First-principles data

Within PET-MAD-S 1.6 (machine-learned potential), Ta_Mo^{0} (next to 8 Mo) in TaMo3 (P4/mmm) (32-atom cell, Ta-rich) is found to have a formation energy E_f of -0.56 eV. Within HSE, the (101) facet of CaY4Rh5 (P4/mmm) (10.0 Å film) (remark: doubtful: it includes the strain energy of another functional's geometry) is found to have a surface energy σ of 1.69 J m-2. The (100) facet of MgHg2Se3 (Imm2) (4.3 Å film) was studied in GGA-PBEsol, where its EA equals 4.00 eV. Within r²SCAN, Cu4BeZnGe2Se6Te2 (Pm) is found to have a density ρ of 5.585 g/cc, an average distance from each atom to its closest neighbor of 2.392 Å, a lattice constant a of 6.946 Å, a lattice constant b of 7.877 Å, a unit cell dimension c of 6.965 Å and a β angle of the conventional unit cell of 110.2 °. Within rVV10, a two-dimensional crystal of TiMoSe4 (Cm) (2 layers) is found to have a work function of 5.74 eV. Within GGA-PBEsol, the (100) facet of Mn5Co (Cmmm) (7.0 Å film) (remark: doubtful) is found to have a magnetic moment per atom of 1.28 μB per atom. GaSb (I-4m2) was studied in DFT-LDA (remark: doubtful: it includes the strain energy of another functional's geometry), where its ΔE_f equals 0.03 eV/atom. In experiments on GaSb (ZnS type, F-43m), the formation enthalpy is -41.7 kJ/mol (298 K). CdTiAlGa (Pmm2) was studied in HISS, where its D(E) averaged from about 0.4 eV below to about 0.4 eV above E_F equals 0.249 states/eV per atom. Within r²SCAN, the (100) facet of Fe4Pt4Ni (I4/mmm) (8.1 Å film) (remark: doubtful: it includes the strain energy of another functional's geometry) is found to have a surface energy σ of 2.22 J m-2. Within GGA-PBEsol, Zr6Co3RuSn6 (P-6) is found to have a D(E) averaged from about 0.4 eV below to about 0.4 eV above E_F of 0.617 states/eV per atom and a ΔE_mix vs. P-62m Zr3Co2Sn3 and P-62m Zr3Ru2Sn3 of 3.190 meV per atom. Au_Pt in Pt (I4/mmm) (1 in 32) was studied in HSE, where its D(E) averaged from about 0.4 eV below to about 0.4 eV above E_F equals 0.874 states/eV per atom. Within DFT-LDA, LaCoBN (P4/nmm) (remark: doubtful: it includes the strain energy of another functional's geometry) is found to have a ΔE_f of -1.09 eV/atom. The (110) facet of VRuIrGa (F-43m) (8.5 Å film) was studied in BEEF-vdW, where its calculated energy band gap equals 0.00 eV. fluorite-type NpH2 was studied in rVV10 (remark: not the ground state), where its D(E) averaged from about 0.2 eV below to about 0.2 eV above E_F equals 0.961 states/eV per atom, its mean Fermi velocity ⟨v_F⟩ equals 1.727 10⁵ m/s, its spin polarization near the Fermi level equals 60.52 % and its maximum local spin moment equals 2.886 Bohr magnetons. Within HSE12, Zn_Sr^{0} (7-fold site) in Sr3Zn3Al (P-1) (28-atom cell) is found to have a D(E) averaged from about 0.4 eV below to about 0.4 eV above E_F of 0.493 states/eV per atom. A two-dimensional crystal of TaMo4S10 (Cm) (1 layer) was studied in HSE06+D3(BJ), where its work function equals 6.09 eV. Rb_Sr in NaCl-type SrO (1 in 16) was studied in SOGGA11, where its net spin magnetisation per cell equals 1.001 Bohr magnetons and its maximum local spin moment equals 0.120 Bohr magnetons. MgGeN2 (P2_1/c) was studied in r²SCAN, where its calculated energy band gap equals 2.95 eV. Experiment gives MgGeN2 (Pna21) a band gap of 4.28 eV (film, optical transmittance). The (10-10) facet of Sc3IrRh2Sn3 (P-62m) (12.8 Å film) was studied in TM (remark: doubtful: it includes the strain energy of another functional's geometry), where its surface energy σ equals 1.73 J m-2. Ca2Ag2Al5Ga (Amm2) was studied in r²SCAN, where its average distance between Al and its 5 nearest neighbours equals 2.688 Å. Within GGA-PBEsol, Zr3IrGa5 (P31m) is found to have a D(E) averaged from about 0.4 eV below to about 0.4 eV above E_F of 0.432 states/eV per atom. Within r²SCAN, Hf3TiW4As8 (Cm) is found to have a density ρ of 11.24 g/cc, an average distance from each atom to its closest neighbor of 2.562 Å, a lattice constant a of 12.56 Å, a lattice constant b of 6.954 Å, a unit cell dimension c of 9.018 Å and a β angle of the conventional unit cell of 134.0 °. Within GGA-PBEsol, V_Au^{0} (next to 2 Ag and 6 In) in Au2AgIn2 (Pmmn) (30-atom cell) is found to have a D(E) averaged from about 0.4 eV below to about 0.4 eV above E_F of 0.344 states/eV per atom. The (100) facet of ZrTiAs2Te2 (Imm2) (5.4 Å film) was studied in HSE, where its calculated energy band gap equals 0.00 eV. Within HSE, VTaC2 (C2/m) is found to have a calculated energy band gap of 0.00 eV. Within HSE, Pb substituting for Ag in AgAl6 (R-3m) (1 in 4) is found to have a D(E) averaged from about 0.4 eV below to about 0.4 eV above E_F of 0.317 states/eV per atom. MgCdO2 (I-42d) was studied in r²SCAN-L, where its calculated largest spacing between adjacent energy levels near the Fermi level equals 1.428 eV and its calculated energy separation between the highest filled and lowest empty states equals 1.428 eV. Within N12-SX, the (110) facet of Zn2SeTe (I-42d) (10.4 Å film) (remark: doubtful: it includes the strain energy of another functional's geometry) is found to have a surface energy σ of 0.29 J m-2. BaNi3Zn2 (P6/mmm) was studied in PET-OMat-S (machine-learned potential), where its ΔE_f equals -0.13 eV/atom. Within PBEsol+DMFT, a vanadium substitutional on manganese in MnCoGe (P6_3/mmc) (25% V) is found to have a highest long-lived on-site d-electron moment in the paramagnetic (PM) phase of 2.873 Bohr magnetons and a largest instantaneous d-shell magnetic moment of 3.183 Bohr magnetons. A neutral Ga vacancy (site 6 of 6) in Ga6AlAs4Sb3 (Cm) (42-atom cell, from the pure elements) was studied in PET-OMat-S (machine-learned potential), where its formation energy E_f equals 2.42 eV. Nb_Co in B2 CoSi (1 in 16) was studied in MACE-MPA-0 (machine-learned potential), where its energy of substitution equals 1.12 eV.